Ge<sub>2</sub>Sb<sub>2</sub>Te<sub>5</sub> (space group No. 8) by r2SCAN meta-GGA -> cell volume per atom 31.8 Å³ per atom
LaFeGe<sub>3</sub> (space group No. 107) by DFT (PBEsol) -> cell volume per atom 18.3 Å³ per atom [measured: volume = 19.01 Å³/atom (295 K, diffraction)]